Calculations on a (100)-oriented surface of Al4As2GaSb3 in I-4m2 (slab thickness = 6.3 Å) with GGA-PBEsol yield a surface energy of 0.69 J/m2.
Calculations on F8Li2LuY in I-4 with WC (remark: doubtful) yield a direction-averaged hole mass mh (harmonic mean) of 7.321 m0.
Calculations on Ti6Ir7Al16 in Fm-3m with r²SCAN yield a formation enthalpy of -0.84 eV atom⁻¹.
Calculations on neutral silver on the calcium site (Ag_{Ca}) in Ag4CaP2 in P42/mnm (periodic cell with 28 atoms) with OFR2 yield a DOS within ~0.4 eV of EF of 0.209 states/eV per atom.
With GGA-PBEsol, we obtain for the (110) surface of Sc2RuZn2 in I4/mmm (6.8 Å film) a WF of 4.15 eV.
Calculations on a 2D form of GaSnTe in R-3m (1 layer thick) with HSE12 (remark: doubtful) yield a theoretical minimum vertical band gap of 0.224 eV.
Calculations on MoTa4Ti in P-1 with r²SCAN yield a DOS within ~0.4 eV of EF of 1.085 states/eV per atom.
Calculations on GeSiSn3 in Imma with PET-OMAD-S (machine-learned potential) yield a volume per atom of 28.9 A^3/atom.
With r²SCAN, we obtain for a neutral rubidium vacancy defect (Vac_{Rb}) in CaMgRb2Sb2 in P-4m2 (periodic cell with 24 atoms) a total magnetic moment per cell of 1 μ_B and a largest local spin magnetic moment μ_spin of 0.141 μ_B.
With r²SCAN, we obtain for Ti2SiGe3 in C2 a formation enthalpy of -0.41 eV atom⁻¹.
Calculations on In2Al3GaP4As2 in C2 with optB88-vdW (remark: doubtful: it includes the strain energy of another functional's geometry) yield a formation enthalpy of -0.46 eV atom⁻¹.
With HSE, we obtain for a (100)-oriented surface of BrNZn2 in Pna21 (slab thickness = 12.4 Å) an electron affinity χ of 3.57 eV.
With r²SCAN, we obtain for tantalum substituting for zirconium (Ta_{Zr}) in FeRuScZr in F-43m (site fraction 1/8) (remark: doubtful) an energy of substitution of -0.25 eV.
Calculations on lead substituting for indium (Pb_{In}) (6-fold site) in brownmillerite Ba2In2O5 (site fraction 1/8) with r2SCAN+rVV10 yield an energy of substitution of 2.43 eV.
With r²SCAN, we obtain for P2W in C2/m a lattice parameter along the a axis of 8.483 Å, a unit cell dimension b of 3.190 Å, a unit-cell parameter c of 7.474 Å, a ρ of 9.253 g cm⁻³, an average nearest-neighbor distance ⟨dNN⟩ of 2.386 Å and a conventional unit cell angle β of 119.3 deg. Experimentally, it has a = 8.49, b = 3.162, c = 7.456 Å (alpha, monoclinic OsGe2-type, single crystal, single-crystal X-ray diffraction, on the paper's own axes) and a density of 9.3 g/cm³ (α).
With HSE, we obtain for tin substituting for scandium (Sn_{Sc}) in ReO3-type F3Sc (site fraction 1/8) a lattice parameter along the a axis of 4.031 Å, an average nearest-neighbor distance at the 6-coordinate dopant site of 2.121 Å and a relative variation of the volume per atom of -0.222 %.
With HSE, we obtain for a (100)-oriented surface of Ba2FO3Y in P4/nmm (slab thickness = 6.5 Å) an electron affinity χ of 0.98 eV.
Calculations on the (11-20) surface of SrRuFeO6 in P312 (5.0 Å film) with r²SCAN yield a surface energy of 0.58 J/m2.
With optPBE-vdW, we obtain for a (10-10)-oriented surface of Au2Cu3In in P-62m (slab thickness = 12.7 Å) (remark: doubtful: the cells may differ in a second way, such as a distortion that only some of them made, so their differences needn't come from the stated change) a DOS within ~0.2 eV of EF of 0.310 states/eV per atom.
Calculations on Ag2GaPdY4 in R-3m with GGA-PBEsol yield a DOS within ~0.2 eV of EF of 0.698 states/eV per atom, a G_Hill of 32.98 GPa, a Young's modulus E in the Hill approximation of 87.09 GPa, a C11 of 126.8 GPa, a C12 of 62.18 GPa and a C13 of 53.25 GPa.
With TM, we obtain for Cs2CuMnI5Cl in Fmm2 a magnetization M of 0.40 μB per atom.
Calculations on a (11-20)-oriented surface of Cu5Ni in P-3m1 (slab thickness = 3.8 Å) with MACE-MPA-0 (machine-learned potential) yield a surface energy of 1.67 J/m2.
With GGA-PBEsol, we obtain for neutral iridium on the hafnium site (Ir_{Hf}) (14-fold site) in Hf6IrSb2 in P31m (27 atoms per supercell, pure elements as reference) an E_form of 1.07 eV.
With r²SCAN, we obtain for a (11-20)-oriented surface of Ga2MgNi2Y in P-3m1 (slab thickness = 8.3 Å) a DOS within ~0.2 eV of EF of 0.586 states/eV per atom.
With r²SCAN, we obtain for Cu substituting for Pd in CaPdAl6 in P4/mmm (1 in 4) a DOS within ~0.4 eV of EF of 0.258 states/eV per atom.
Calculations on Hf substituting for Ta in TaW7 in Pm-3 (1 in 8) with HSE yield an energy of substitution of 1.07 eV.
With HSE, we obtain for Ba2CN2BrI in P1 a lattice parameter along the a axis of 4.683 Å, a unit cell dimension b of 5.650 Å, a unit-cell parameter c of 8.640 Å, a ρ of 4.182 g cm⁻³, an average nearest-neighbor distance ⟨dNN⟩ of 2.289 Å and an average distance between I and its 4 nearest neighbours of 3.532 Å.
With DFT-LDA, we obtain for the (100) surface of Sr2AuCu in P21/m (11.5 Å film) a WF of 3.13 eV.
With optB86b-vdW, we obtain for Hf5ZrO6 in P-6 (remark: doubtful: it includes the strain energy of another functional's geometry) a ΔH_mix relative to ZrO (P-62m) and HfO (P-62m) of -2.249 meV atom⁻¹.
With PET-OMat-S+D3(BJ) (machine-learned potential), we obtain for AgSbSe3Sr in P21/m a bulk modulus K of 42 GPa.
Calculations on a neutral tin vacancy defect (Vac_{Sn}) (site 2 of 5) in S6Se4Sn5 in P3m1 (45 atoms per supercell, pure elements as reference) with r²SCAN (remark: doubtful: it includes the strain energy of another functional's geometry) yield an E_form of 2.99 eV.
With HSE, we obtain for Mg2Pb8SSe4Te5 in Amm2 a mean shortest distance from Te to any other atom of 3.032 Å.